Computed values

Ag3AuZn2O8 in P-1, on the lattice of Ag3AuCd2O8 by evGW0@r2SCAN → calculated VBM–CBM gap 2.09 eV
Ag2SnBiTe4 in Cmmm, no. 65 by DFT-PBEsol → N(E) within ~0.4 eV of E_F 0.439 states/eV per atom, ΔE vs. P2/m order 79.99 meV atom⁻¹
RbN3 in R-3m by DFT (LDA) → electron effective mass 0.91 m_e
BaHfSb2O8 in P-3m1, no. 164 by DFT (LDA) (remark: doubtful: it includes the strain energy of another functional's geometry) → formation enthalpy -2.31 eV/atom
Ag2BiScSe4 in Amm2 by PBE0 → optical absorption threshold at 10 per micron 2.887 eV, R(589 nm) 28.77 %, optical constant n at 589 nm 3.314, extinction coefficient at 589 nm 0.009, optical constant n at 193 nm 1.565, extinction coefficient at 193 nm 2.079
Sr2BiSbO6 in C2/m by DFT-PBEsol → static k value 28.9
SnGe2Si13 in P-42m by DFT-HSE06 (remark: doubtful: it includes the strain energy of another functional's geometry) → formation enthalpy 0.04 eV/atom
C6H11NSe5 in P1, at 4 GPa by r2SCAN+D3(BJ) → electron effective mass 1.11 m_e
Cd2Hg4S3Se3 in P3m1, no. 156, +3.6% biaxial strain in the (0001) plane by DFT-r2SCAN → (0001) out-of-plane strain -3.171 %
Pd5Sn in Pmmn, no. 59, on the lattice of Pd5Al by BLYP → N(E) within ~0.4 eV of E_F 0.660 states/eV per atom
Rh2CoSi in I4/mmm, no. 139 by DFT (LDA) (remark: without LO-TO splitting) → maximum zone-center phonon frequency (no LO-TO splitting) 304 cm^-1
YScGa6 in P4/mmm by DFT-r2SCAN → density 6.359 g/cm³, average nearest-neighbor distance ⟨d_NN⟩ 2.901 Å, unit-cell parameter a 4.164 Å, unit-cell parameter c 8.316 Å, avg. NN distance at the Ga site (12 neighbors) 2.943 Å
CdPb4S5 in I4/mmm, -2% uniaxial strain along [100] by DFT-HSE06 → calculated VBM–CBM gap 1.07 eV
Ga2BPAs2 in Imm2, no. 44, +3% biaxial strain in the (001) plane by DFT (LDA) (remark: doubtful: the gap is so narrow that the bands may be inverted) → harmonic mean of the directional hole effective masses 0.167 m_e
WPd4 in I4/m, no. 87 by DFT-PBEsol → N(E) within ~0.2 eV of E_F 0.738 states/eV per atom, arithmetic mean of the Voigt and Reuss shear moduli 96.32 GPa, VRH-averaged elastic modulus E 255.5 GPa, elastic stiffness constant C11 347.3 GPa, elastic stiffness constant C12 174.7 GPa, elastic stiffness constant C13 207.5 GPa
Mg2CdZnS4 in P3m1, no. 156, +2.4% biaxial strain in the (0001) plane by TASK → calculated VBM–CBM gap 3.57 eV
Ag2SbGaSe4 in Fmm2, no. 42 by SevenNet-l3i5 (machine-learned potential) → ΔE vs. I-4 order 0.790 meV atom⁻¹
MgMn3SSe3 in P3m1, on the lattice of MgZn3SSe3 by PET-OMat-S (machine-learned potential) → elastic stiffness constant C44 8.53 GPa, Poisson's ratio (Voigt–Reuss–Hill average) 0.411, longitudinal wave velocity of the polycrystalline aggregate 4.292 km s⁻¹, polycrystalline shear wave velocity 1.668 km s⁻¹, Θ_D (elastic) 196.4 K
C9H9ClO3 in P21, no. 4, at 1.5 GPa by HSE06+D3(BJ) (remark: doubtful) → electron effective mass 4.37 m_e
FeIn3 in P42/mnm, no. 136 by DFT-PBEsol → B_0 88 GPa
V6NiSn in Pm-3 by DFT-r2SCAN (remark: doubtful: it includes the strain energy of another functional's geometry) → formation enthalpy -0.03 eV/atom
CaSn2S3 in P-3m1, no. 164 by SevenNet-0 (machine-learned potential) → lowest optical phonon frequency at Γ (imaginary shown as negative) -67.13 cm^-1
SiH2Br2 in C2/c, no. 15 by HSE06+D3 → smallest first-neighbour distance of bromine 2.208 Å, first-shell Br bond distance (max.) 2.212 Å
V5Ta in P-62m, no. 189 by LDA (VWN) → N(E) within ~0.2 eV of E_F 1.639 states/eV per atom
Ti9Zn3CN2 in P-3m1, no. 164 by DFT-PBEsol → average volume per atom 13.6 Å3/atom
VSi in Fm-3m, no. 225 by PET-OMat-S (machine-learned potential) → formation enthalpy 0.00 eV/atom
TiCr2AlC2 in P63/mmc, no. 194, at 20 GPa by DFT (LDA) → calculated VBM–CBM gap 0.00 eV
InGa4PSb4 in I-4, no. 82 by evGW0@r2SCAN → calculated lowest direct bandgap 1.025 eV
BaSn3S4 in Cmmm, no. 65 by optB88-vdW (remark: doubtful: it includes the strain energy of another functional's geometry) → formation enthalpy -1.01 eV/atom
PdAs2O6 in P-31m, no. 162, -1% biaxial strain in the (10-10) plane by DFT-r2SCAN → unit-cell parameter c 4.606 Å, density 6.234 g/cm³, average nearest-neighbor distance ⟨d_NN⟩ 1.872 Å, smallest first-neighbour distance of palladium 2.190 Å, first-shell Pd bond distance (max.) 2.219 Å, (10-10) out-of-plane strain 0.844 %; vs experiment: unstrained PdAs2O6 (P-31m): c = 4.656 Å (5 K, neutron powder diffraction)
K2IrCl2Br4 in I4/mmm, no. 139 by DFT-PBEsol (remark: doubtful: the smearing may have much effect on the result) → spin polarization near E_F -34.88 %, max. atomic spin moment m_s 0.447 μB
AuSi in P63/mmc, no. 194 by PET-OMat-S (machine-learned potential) → arithmetic mean of the Voigt and Reuss shear moduli 8.64 GPa, VRH-averaged elastic modulus E 25.21 GPa, elastic stiffness constant C11 115.5 GPa, elastic stiffness constant C12 92.49 GPa, elastic stiffness constant C13 91.23 GPa, elastic stiffness constant C33 155.3 GPa